Computed values

With SevenNet-l3i5 (machine-learned potential), we obtain for ThNi₂Ge₂ (I4/mmm, No. 139) (+0.75% isotropic strain within the (001) plane) a strain energy per atom of 0.936 meV atom⁻¹ and a direction-averaged in-plane stress σip (positive for tension) of 1.173 GPa. With DFT-PBE, we obtain for GaAl₂BN₄ (P3m1, No. 156) (remark: without LO-TO splitting) a top zone-centre optical mode of 1079 cm^-1. Calculations on SrScB4C4 (P4/m) with PET-OMAD-S (machine-learned potential) (remark: without LO-TO splitting) yield a top zone-centre optical mode of 1335 cm^-1. Experimentally, unstrained PbTiO3 (P4mm) has a volume of 12.62 Å³/atom (298 K, diffraction). With revTPSS, we obtain for macedonite (PbTiO₃) (-1.6% isotropic strain within the (001) plane) (remark: doubtful: it relaxed to a cell whose proportions differ from the given one's by over 8%) a volume per atom of 12.3 Å^3/atom. Calculations on HfTa₃C₂N₂ (P3m1, No. 156) (under uniaxial strain of -0.8% in the [0001] direction) with DFT-PBE yield a DOS within ~0.2 eV of EF of 0.418 states/eV per atom, a strain energy per atom of 0.981 meV atom⁻¹ and a uniaxial stress (+ tensile, − compressive) of -3.845 GPa. With MACE-MPA-0 (machine-learned potential), we obtain for MnP₂FeO₆ (R3, No. 146) (-1% isotropic strain within the (0001) plane) (remark: doubtful: it relaxed to a cell whose proportions differ from the given one's by over 8%) a volume per atom of 18.7 Å^3/atom. Calculations on α-cristobalite SiO2 (P41212) with PBE+D3 yield a ΔE relative to C2/c of -6.98 meV atom⁻¹. With DFT-PBEsol, we obtain for K₃NbO₈ (I-42m, No. 121) (-1% isotropic strain within the (110) plane) a volume per atom of 14.8 Å^3/atom. With rev-vdW-DF2, we obtain for Ge₂Ga₂Te₅ (P-3m1, No. 164) a volume per atom of 27.2 Å^3/atom. Calculations on Mn₂SeSO₈ (Amm2, No. 38) (+2% isotropic strain within the (001) plane) with PBE+U yield a maximum spin magnetic moment on a single atom of 4.691 μ_B. With DFT-PBE, we obtain for Ti₅RuAlC₃ (R3m, No. 160) (under uniaxial strain of +1% in the [0001] direction) a DOS within ~0.2 eV of EF of 0.452 states/eV per atom, a strain energy per atom of 1.218 meV atom⁻¹ and a uniaxial stress (+ tensile, − compressive) of 2.835 GPa. Calculations on ordered In₀.₆Ga₀.₄As (Cm, No. 8) (-2% isotropic strain within the (100) plane) with DFT-PBE yield a volume per atom of 26.4 Å^3/atom. With DFT (LDA), we obtain for ordered ZrSnS₀.₅Se₃.₅ (Cm, No. 8) (-3% isotropic strain within the (100) plane) a DOS within ~0.4 eV of EF of 0.238 states/eV per atom. Calculations on Fe₂Ni₃ (R-3m, No. 166) (+0.75% isotropic strain within the (0001) plane) with DFT-PBEsol yield a computed energy gap of 0.00 eV. Calculations on ordered MoS₀.₂₅Se₁.₇₅ (Pm, No. 6) (under uniaxial strain of +2% in the [100] direction) with GFN1-xTB (tight binding) (remark: doubtful: it relaxed to a cell whose proportions differ from the given one's by over 8%) yield a volume per atom of 20.2 Å^3/atom. With PET-OMat-S (machine-learned potential), we obtain for Ti₃CoSi₃Ge (Pm, No. 6) an E_form of -0.51 eV atom⁻¹.